Q: What does HSE06+D3(BJ) give for In<sub>4</sub>SeS<sub>3</sub> [Cm] (-0.5% isotropic strain within the (100) plane)?
A: The calculated smallest direct gap is 1.587 eV, the energy relative to the unstrained cell is 0.399 meV/atom and the mean in-plane stress, positive in tension is -0.493 GPa.

Q: What does DFT (r2SCAN) give for Li3TaSe2Te2 [Cmm2] (-0.75% uniaxial strain along [010])?
A: The calculated smallest direct gap is 2.606 eV.

Q: What does HSE03+SOC give for NaBiTi<sub>2</sub>O<sub>6</sub> [R3] (cell parameters taken from NaBiHf<sub>2</sub>O<sub>6</sub>) (remark: doubtful)?
A: The calculated smallest direct gap is 4.001 eV.
Experiment gives unstrained Bi0.5Na0.5TiO3 (rhombohedral perovskite, R3c) a band gap of 3.3 eV.

Q: What does evGW0@r2SCAN give for SrLiAs [P-6m2]?
A: The calculated smallest direct gap is 1.839 eV.

Q: What does HSE06+D3 give for Hf<sub>2</sub>TiS<sub>6</sub> [P-3m1] (+2% equibiaxial strain in (0001), other strain components zero)?
A: The calculated smallest direct gap is 1.436 eV, the energy relative to the unstrained cell is 8.497 meV/atom and the mean in-plane stress, positive in tension is 3.210 GPa.

Q: What does DSH+SOC give for LaY<sub>2</sub>LuO<sub>6</sub> [P3m1]?
A: The calculated smallest direct gap is 6.976 eV.

Task: estimate the hybrid DFT (HSE06) result for Ba<sub>3</sub>OS<sub>2</sub> [P-3m1].
Answer: calculated smallest direct gap 3.228 eV

Task: estimate the TM result for BaSr<sub>3</sub>O<sub>4</sub> [Cmmm].
Answer: calculated smallest direct gap 2.602 eV

Task: estimate the hybrid DFT (HSE06) result for AgGaS<sub>2</sub> [R-3m].
Answer: calculated smallest direct gap 2.313 eV
Experiment gives AgGaS2 (chalcopyrite, I-42d) a band gap of 2.73 eV (300 K).

Q: What does hybrid DFT (HSE06) give for Ga2AlPN2 [Imm2]?
A: The calculated smallest direct gap is 1.064 eV.

Task: estimate the DFT-PBEsol result for ZnTe (strained +4.5% in shear between [001] and [110]).
Answer: calculated smallest direct gap 1.093 eV
When unstrained ZnTe (cubic, F-43m) is measured, the band gap is 2.25 eV (300 K).

Q: What does PBEsol+D3 give for GaAlO<sub>3</sub> [R3m] (pressurized to 0.5 GPa)?
A: The calculated smallest direct gap is 1.806 eV.
In the lab, GaAlO3 (alloy, R-3c) shows a band gap of 6.45 eV (film, XPS energy-loss onset).

Task: estimate the hybrid DFT (HSE06) result for ilmenite-type CaSnO<sub>3</sub> (-3% strain along [11-20], no Poisson relaxation).
Answer: calculated smallest direct gap 5.344 eV, energy relative to the unstrained cell 9.893 meV/atom and uniaxial stress, positive in tension -7.989 GPa

Task: estimate the DFT-PBEsol result for SrPtH2 [R-3m] (in the BaPtH2 lattice).
Answer: calculated smallest direct gap 1.684 eV

Task: estimate the HISS result for SnGeSi6 [Cm].
Answer: calculated smallest direct gap 1.325 eV

Task: estimate the DD-r2SCANH result for Sc<sub>2</sub>PbSnO<sub>6</sub> [R3] (+3% isotropic strain within the (0001) plane).
Answer: calculated smallest direct gap 4.014 eV

Q: What does HLE17 give for Bi<sub>2</sub>O<sub>2</sub>Se [I4/mmm]?
A: The calculated smallest direct gap is 1.707 eV.

Task: estimate the DD-PBE0 result for NaC<sub>2</sub>O<sub>2</sub> [C2/m].
Answer: calculated smallest direct gap 5.933 eV

Q: What does hybrid DFT (HSE06) give for Sc<sub>3</sub>CuO<sub>6</sub> [P-1]?
A: The calculated smallest direct gap is 2.365 eV.

Task: estimate the DFT (LDA) result for CaSr2Sb2 [P-3m1].
Answer: calculated smallest direct gap 0.714 eV

Task: estimate the hybrid DFT (HSE06) result for Cd<sub>3</sub>Zn<sub>4</sub>Te<sub>7</sub> [R3m].
Answer: calculated smallest direct gap 1.681 eV

Q: What does hybrid DFT (HSE06) give for CsLi<sub>2</sub>BiBr<sub>6</sub> [R-3] (+1% equibiaxial strain in (10-10), other strain components zero)?
A: The calculated smallest direct gap is 4.303 eV.

Task: estimate the hybrid DFT (HSE06) result for SrNbNO2 [Ima2].
Answer: calculated smallest direct gap 1.371 eV
Experimentally, SrNbNO2 (alloy, I4/mcm) has a band gap of 1.9 eV (optical absorption edge).

Q: What does DFT-PBEsol give for RbMgAuSe2 [Cmme] (on the lattice of RbMgAuTe2)?
A: The calculated smallest direct gap is 1.768 eV.